crystal, symmetry, theory, incompressibility [GPa], experiment
HfMoO4F2, Pmmm, PET-OMAD-S (machine-learned potential), 150, -
SrAl2Te4, I422, rev-vdW-DF2, 29, -
Zn2STe, P3m1, PET-OMat-S+D3(BJ) (machine-learned potential), 59, -
rock-salt magnesium monosulfide, -, PBEsol, 79, "bulk modulus 78.9 GPa (powder, high-pressure equation of state)"
LiAgPbN2, P-4m2, PBE, 69, -
h-ScN, P63/mmc, PBEsol, 170, "ScN (Fm-3m): bulk modulus 221 GPa (powder, synchrotron XRD in a diamond anvil cell to 53.9 GPa)"
InGaPBi, Pmm2, PBEsol, 51, -
CoAgAl, P3m1, EAM (force field), 133, -